crystal  space group  case  expt.  functional  remark  result
WRhCoCu  F4̄3m, cubic  fixed NbRhCoCu cell  -  LDA  -  net magnetic moment μ 0.00 μB/atom
CsRb2MnO4  I-42m  -  -  LAK  doubtful: it includes the strain energy of another functional's geometry  formation energy -1.86 eV per atom
VPd₃  P6₃/mmc, hexagonal  under biaxial strain of +1.5% in the (0001) plane  unstrained VPd3 (I4/mmm): volume = 14.34 Å³/atom (diffraction)  r²SCAN  doubtful  V/N 14.7 Å3/atom
V6C3N  R3  on the lattice of Ta6C3N  -  r2SCAN-L  -  mean density of states in a window of roughly ±0.2 eV centred on EF 0.877 states/eV per atom
Ta2N  P-31m  +1.5% biaxial strain in the (0001) plane, other dimensions held  -  r²SCAN  -  mean density of states in a window of roughly ±0.2 eV centred on EF 0.335 states/eV per atom; elastic strain energy 12.17 meV per atom; mean in-plane stress (negative in compression) 9.577 GPa
Si₂CGe  Pmc2₁, orthorhombic  under biaxial strain of -0.5% in the (100) plane  -  r²SCAN  -  mean density of states in a window of roughly ±0.2 eV centred on EF 0.057 states/eV per atom; elastic strain energy 0.779 meV per atom; mean in-plane stress (negative in compression) -1.641 GPa
B₆PBi₃Sb₂  P3m1, trigonal  -  -  WC  doubtful: it includes the strain energy of another functional's geometry  formation energy 0.56 eV per atom
V6CuCo  Pm-3  -  -  SevenNet-l3i5 (machine-learned potential)  -  formation energy -0.10 eV per atom